Computed values

Calculations on SnGe3Te4 (R3m) with r2SCAN+rVV10 yield a B0 of 34 GPa. In experiments on SnGe3Te4 (alloy, R3m), the bulk modulus is 34 GPa (resonant ultrasound spectroscopy at room temperature).

With r2SCAN+rVV10, we obtain for CuCd2GaTe4 (I-4) a B0 of 49 GPa.

With r²SCAN, we obtain for Ti9Ge2N8 (P-3m1) a B0 of 240 GPa.

With r²SCAN, we obtain for SiO2 (C2/m) a B0 of 38 GPa. As measured, SiO2 (amorphous, fused silica) has a bulk modulus of 36.6 GPa.

Calculations on NaAg2 (Fd-3m) with r²SCAN yield a B0 of 54 GPa.

With GGA-PBEsol, we obtain for ScTi2W3C6 (R3m) a B0 of 313 GPa.

With r2SCAN+rVV10, we obtain for Ga4GeSiTe2 (I-42m) a B0 of 58 GPa.

Calculations on FeO2 (P42/mnm) with r2SCAN+U yield a B0 of 148 GPa.

With r²SCAN, we obtain for Zn4B6O13 (I-43m) a B0 of 201 GPa. In the lab, Zn4B6O13 (I-43m) shows a bulk modulus of 196 GPa (from ultrasonic elastic constants).

Calculations on La7AcO8Te2Se2 (Amm2) with r2SCAN+rVV10 yield a B0 of 75 GPa.

With r2SCAN+rVV10, we obtain for HgCdAsP3 (C2) a B0 of 46 GPa.

With r²SCAN, we obtain for SrGaO3 (Pm-3m) a B0 of 151 GPa.

With r2SCAN+U, we obtain for BaNi2F6 (P-31m) a B0 of 72 GPa.

Calculations on HfTa2C2 (R-3m) with r²SCAN yield a B0 of 261 GPa.

With r²SCAN, we obtain for Au2Be (I4/mmm) a B0 of 152 GPa.

With r2SCAN+rVV10, we obtain for Ca2Sb2Te2S3 (P-3m1) a B0 of 38 GPa.

With r²SCAN, we obtain for BaW6O12 (R-3) a B0 of 122 GPa.

Calculations on Sr6CBi2 (Fm-3m) with r²SCAN yield a B0 of 28 GPa.

Calculations on Ba5YO6 (C2/m) with r²SCAN yield a B0 of 82 GPa.

Calculations on LiAg3 (I4/mmm) with r²SCAN yield a B0 of 76 GPa.

With r2SCAN+rVV10, we obtain for RbTaS2 (P63/mmc) a B0 of 85 GPa.

With r2SCAN+rVV10, we obtain for LiGaGeSi4As2 (P3m1) a B0 of 52 GPa.

Calculations on Ni4Be8Si (I4/m) with r²SCAN yield a B0 of 174 GPa.

With r²SCAN, we obtain for BePdO2 (P42/mmc) a B0 of 203 GPa.